{"compound": "AuSbSn", "space_group": "R3̄m, no. 166", "method": "DFT-LDA", "density of states within about 0.2 eV of the Fermi energy [states/eV per atom]": 0.396}
{"compound": "GaCoF₆", "space_group": "R3̄, no. 148", "system": "+1.5% uniaxial strain along [0001]", "method": "r2SCAN meta-GGA", "remark": "doubtful: the run may have ended in a false, metastable or unconverged electronic or spin state", "density of states within about 0.2 eV of the Fermi energy [states/eV per atom]": 0.647}
{"compound": "Ti₂SiBiTe₂", "space_group": "P4̄m2, no. 115", "method": "DFT-LDA", "density of states within about 0.2 eV of the Fermi energy [states/eV per atom]": 0.529}
{"compound": "La₂RhIn₄Pb₂", "space_group": "I4/mmm, no. 139", "method": "rev-vdW-DF2", "density of states within about 0.2 eV of the Fermi energy [states/eV per atom]": 0.469}
{"compound": "B2 TiAu", "space_group": "Pm3̄m, no. 221", "system": "at 2.5 GPa", "method": "DFT-LDA", "density of states within about 0.2 eV of the Fermi energy [states/eV per atom]": 1.659, "average Fermi velocity [10⁵ m/s]": 2.801, "maximum spin magnetic moment on a single atom [μB]": 0.000, "observed": "TiAu (orthorhombic Pmma) at ambient pressure: ordered moment = 0.15 μB (for Ti, neutron diffraction)"}
{"compound": "Y₂C electride", "system": "+0.75% biaxial strain in the (10-10) plane", "method": "BEEF-vdW", "density of states within about 0.2 eV of the Fermi energy [states/eV per atom]": 0.899, "average Fermi velocity [10⁵ m/s]": 2.119, "strain energy per atom [meV per atom]": 1.020, "mean in-plane stress (negative in compression) [GPa]": 0.945}
{"compound": "Ti₄Al₃", "space_group": "P6/mmm, no. 191", "system": "+2% uniaxial strain along [11-20]", "method": "DFT (PBEsol)", "density of states within about 0.2 eV of the Fermi energy [states/eV per atom]": 0.607, "strain energy per atom [meV per atom]": 4.708, "uniaxial stress σ (positive in tension) [GPa]": 4.601}
{"compound": "CaCoSb₂", "space_group": "P4/nmm, no. 129", "system": "at 6 GPa", "method": "OFR2", "density of states within about 0.2 eV of the Fermi energy [states/eV per atom]": 0.506, "degree of spin polarisation around E_F [%]": 10.51, "maximum spin magnetic moment on a single atom [μB]": 0.590}